Simulation summary

Task: estimate the r2SCAN meta-GGA result for CdZn3S4 (space group Cm) (at 12 GPa).
Answer: computed E_gap 2.57 eV
Experimentally, Cd0.25Zn0.75S (alloy, P63mc) has a band gap of 3.2 eV (film, optical absorption).

Q: What does AM05 give for tetragonal ordered SrHf0.5Zr0.5SO2 (space group #87)?
A: The computed E_gap is 2.30 eV.

Task: estimate the DFT (PBEsol) result for tetragonal TiRhAl2 (space group #139) (with the lattice vectors of TiCoAl2).
Answer: computed E_gap 0.00 eV

Task: estimate the HSE06@PBE result for rhombohedral ordered In0.5Al0.5Sb (space group #160) (under +4.5% shear between [1-100] and [0001]).
Answer: computed E_gap 0.65 eV

Task: estimate the DFT (PBE) result for orthorhombic GeSi2 (space group #44) (-0.8% (001) biaxial strain).
Answer: computed E_gap 0.45 eV

Task: estimate the r2SCAN+rVV10 result for tetragonal ordered MgZr0.5Ti0.5O3 (space group #87).
Answer: computed E_gap 3.14 eV

Q: What does HSE06@PBE give for rhombohedral ordered Ga0.5Al0.5Sb (space group #160)?
A: The computed E_gap is 0.89 eV.

Task: estimate the r2SCAN meta-GGA result for orthorhombic InAl2As3 (space group #21) (uniaxially strained by +1.6% along [010]).
Answer: computed E_gap 1.59 eV

Task: estimate the r2SCAN meta-GGA result for FeAuSi2 (space group Pmn21).
Answer: computed E_gap 0.00 eV

Q: What does revPBE+D3(BJ) give for rhombohedral bismuth triselenide?
A: The computed E_gap is 0.19 eV.
Experiment gives it a band gap of 0.27 eV (tetradymite, 298 K).

Q: What does B3PW91 give for rhombohedral BiSbTe3 (space group #160)?
A: The computed E_gap is 0.64 eV.

Q: What does DFT (PBEsol) give for monoclinic Na2CaSnO4 (space group #12) (+0.8% (010) biaxial strain)?
A: The computed E_gap is 2.02 eV.

Q: What does RPBE give for orthorhombic Co4HfTaSi4 (space group #65) (with the lattice vectors of Co4HfZrSi4)?
A: The computed E_gap is 0.00 eV.

Q: What does PBEsol0 give for α-quartz germanium oxide (at 5 GPa)?
A: The computed E_gap is 5.69 eV.
When GeO2 (hexagonal, quartz type, P3121) at ambient pressure is measured, the band gap is 6.6 eV.

Task: estimate the HSEsol result for HfSnS4 (space group P-3m1) (on the lattice of HfSnSe4).
Answer: computed E_gap 1.87 eV

Q: What does HSE06 hybrid DFT give for orthorhombic TiSi3O8 (space group #65)?
A: The computed E_gap is 3.57 eV.

Q: What does PBE0@PBE give for a free-standing 2D crystal of Bi2S3 (bismuth trisulfide) (strained -1% along both in-plane axes)?
A: The computed E_gap is 2.41 eV.

Task: estimate the DFT (PBE) result for rhombohedral Fe3TeO6 (space group #146) (uniaxially strained by +0.75% along [0001]).
Answer: computed E_gap 0.00 eV

Task: estimate the GW (G0W0@PBEsol) result for hexagonal AlBN2 (space group #187) (at 8 GPa).
Answer: computed E_gap 2.94 eV

Q: What does HSE06 hybrid DFT give for Cd2Sn2S2TeSe (space group Pmm2) (on the lattice of Pb2Sn2S2TeSe)?
A: The computed E_gap is 0.00 eV.

Task: estimate the RPBE result for tetragonal HfSiO4 (hafnium orthosilicate) (space group #115).
Answer: computed E_gap 2.09 eV
Experimentally, HfSiO4 (amorphous) has a band gap of 6.0 eV.

Task: estimate the vdW-DF result for orthorhombic InSc2N3 (space group #71) (at 6 GPa).
Answer: computed E_gap 1.22 eV

Q: What does r2SCAN meta-GGA give for hexagonal Pd4PtGe (space group #187)?
A: The computed E_gap is 0.00 eV.

Q: What does DFT (PBE) give for wurtzite indium(III) antimonide (space group #186) (uniaxially strained by +0.8% along [1-100])?
A: The computed E_gap is 0.00 eV.
Measurements on unstrained InSb (zinc blende, F-43m) find a band gap of 0.17 eV (300 K, FTIR transmittance).

Task: estimate the HSE06@PBE result for alpha-quartz silicon dioxide (space group #154) (at 5 GPa).
Answer: computed E_gap 7.89 eV
Experimentally, SiO2 (hexagonal, P3121) at ambient pressure has a band gap of 8.9 eV (direct).

Q: What does DFT (PBEsol) give for rock-salt cadmium(II) sulfide (space group #225) (remark: doubtful: the gap is so narrow that the bands may be crossed or inverted)?
A: The computed E_gap is 0.10 eV.
As measured, CdS (wurtzite, P63mc) has a band gap of 2.42 eV (at Γ).

Task: estimate the HSE03 result for tetragonal KScF4 (potassium scandium tetrafluoride) (space group #119).
Answer: computed E_gap 8.05 eV

Q: What does GW (G0W0@PBE) give for BeZnO2 (space group P3m1)?
A: The computed E_gap is 4.06 eV.

Task: estimate the r2SCAN+rVV10 result for WTa3SeTe7 (space group Pm).
Answer: computed E_gap 0.00 eV

Q: What does WC give for orthorhombic TaNbV (space group #74)?
A: The computed E_gap is 0.00 eV.

Task: estimate the HSEsol result for orthorhombic SrTiO3 (strontium titanium oxide) (space group #38).
Answer: computed E_gap 3.42 eV
Measurements on SrTiO3 (perovskite) find a band gap of 3.2 eV (n-type anode, band-gap light photon energy).

Q: What does DFT (PBE) give for monoclinic Co3Ni3Sn4S4 (space group #8)?
A: The computed E_gap is 0.00 eV.